{"formula": "KW3Si6N12", "sg": "P-62m", "xc": "r2SCAN", "total magnetic moment per atom [Bohr magnetons per atom]": 0.00}
{"formula": "CuZn2ScO4", "sg": "P-3m1", "xc": "r2SCAN", "shear modulus of elasticity [GPa]": 46, "modulus of elasticity [GPa]": 124}
{"formula": "Na5VWSe8", "sg": "C2", "xc": "r²SCAN+rVV10", "shear modulus of elasticity [GPa]": 6, "modulus of elasticity [GPa]": 17}
{"formula": "silver", "sg": "Amm2", "case": "spin-unpolarized", "measured": "Ag (Fm-3m): band gap 0 eV (a metal, no gap)", "xc": "r²SCAN+rVV10", "calculated electronic band gap [eV]": 0.00}
{"formula": "Fe8Ga", "sg": "C2/m", "case": "(31-2) surface", "xc": "r2SCAN", "surface energy per unit area [J/m²]": 2.32}
{"formula": "HgZn3Se4", "sg": "P-43m", "xc": "r²SCAN+rVV10", "shear modulus of elasticity [GPa]": 23, "modulus of elasticity [GPa]": 62}
{"formula": "MgScHfN3", "sg": "P3_112", "xc": "r2SCAN", "total magnetic moment per atom [Bohr magnetons per atom]": 0.00}
{"formula": "Mn3FeGe2", "sg": "Ibam", "xc": "r2SCAN", "total magnetic moment per atom [Bohr magnetons per atom]": 0.00}
{"formula": "GaAlB2O5", "sg": "P1", "case": "no spin", "xc": "r2SCAN", "ΔH_f [eV atom⁻¹]": -2.39}
{"formula": "Lu2Si4CN6", "sg": "P21/c", "xc": "r2SCAN", "volume [Å³ per atom]": 11.4}
{"formula": "Y2(CN2)3", "sg": "R-3c", "xc": "HSE06", "calculated electronic band gap [eV]": 5.25}
{"formula": "Mg2Sc2Sn2O9", "sg": "P-3", "xc": "HSE06", "calculated electronic band gap [eV]": 4.34}
{"formula": "La7Nb16N32", "sg": "Pm", "xc": "r2SCAN", "volume [Å³ per atom]": 12.7}
{"formula": "NaSr3AlAs2Se2", "sg": "P2/m", "xc": "r²SCAN+rVV10", "ΔH_f [eV atom⁻¹]": -1.57}
{"formula": "Ti15S16", "sg": "Cm", "xc": "PBEsol", "volume [Å³ per atom]": 14.8}
{"formula": "Ti3N", "sg": "P6322", "case": "(10-11) surface", "xc": "r2SCAN", "surface energy per unit area [J/m²]": 2.56}
{"formula": "LiSnN(10-11) slab", "sg": "P6_3mc", "xc": "r²SCAN+rVV10", "remark": "may be polar", "surface energy per unit area [J/m²]": 0.74}
{"formula": "PbTb2I2", "sg": "P-3m1", "xc": "r²SCAN+rVV10", "crystallographic density D_x [g/cm^3]": 7.27, "energy relative to the most stable decomposition products [meV atom⁻¹]": -30}
{"formula": "Ge6B7As6N7", "sg": "P-6", "xc": "r2SCAN", "crystallographic density D_x [g/cm^3]": 3.84, "energy relative to the most stable decomposition products [meV atom⁻¹]": 14, "cohesive energy per atom [eV atom⁻¹]": 5.27}
{"formula": "BaSr5V2O8(AsO4)2", "sg": "P-1", "xc": "r²SCAN, of the electrons alone, at long wavelengths", "birefringence": 0.008, "refractive index (RI)": 1.839}
{"formula": "VMnCo2(331) slab", "sg": "Fm-3m", "xc": "r2SCAN", "surface energy per unit area [J/m²]": 2.79}
{"formula": "face-centered cubic nickel", "xc": "r2SCAN", "ΔH_f [eV atom⁻¹]": 0.00}
{"formula": "rock-salt zirconium carbide", "sg": "Fm-3m", "case": "neutral vacant C site", "xc": "r2SCAN", "change in total cell magnetization due to one vacancy [μ_B]": 0.00}
{"formula": "K6Bi2O", "sg": "C2/m", "case": "(100) surface", "xc": "r2SCAN", "r2SCAN-calculated energy of nondissociative adsorption of H2 [eV]": -0.06}
{"formula": "Ti2ZnBi", "sg": "P4/mmm", "xc": "r2SCAN", "crystallographic density D_x [g/cm^3]": 8.17, "cohesive energy per atom [eV atom⁻¹]": 3.31, "electronic density of states at the Fermi level N(E_F) [per eV per atom]": 0.642}
{"formula": "Na2Be5O6", "sg": "P-4m2", "xc": "HSE06", "calculated direct band gap [eV]": 5.51}
{"formula": "Li2CaPN3", "sg": "C2/c", "xc": "r2SCAN", "ΔH_f [eV atom⁻¹]": -0.95}
{"formula": "NiReSbO7", "sg": "P-3", "xc": "r²SCAN+U+rVV10", "bulk modulus K [GPa]": 62}
{"formula": "KDyO2", "sg": "R-3m", "case": "N on the O site", "xc": "r²SCAN, against HSE06's band edges", "remark": "4f levels left out", "donor energy level below the bottom of the conduction band [eV]": 4.12, "depth of the impurity acceptor level above the top of the valence band [eV]": 2.42, "distance of the deepest charge transition level from the closer band edge [eV]": 2.42}
{"formula": "CuAl2Si4O12", "sg": "C2", "xc": "r²SCAN+U+rVV10", "volume [Å³ per atom]": 11.1}
{"formula": "BeAlGe2AsTe", "sg": "P3m1", "xc": "r²SCAN+rVV10", "crystallographic density D_x [g/cm^3]": 4.67, "energy relative to the most stable decomposition products [meV atom⁻¹]": 81, "cohesive energy per atom [eV atom⁻¹]": 3.83}
{"formula": "Na3Mo3Sb2As", "sg": "P2_1/m", "case": "spin-unpolarized", "xc": "r²SCAN+rVV10", "crystallographic density D_x [g/cm^3]": 5.48, "cohesive energy per atom [eV atom⁻¹]": 3.60, "electronic density of states at the Fermi level N(E_F) [per eV per atom]": 0.16}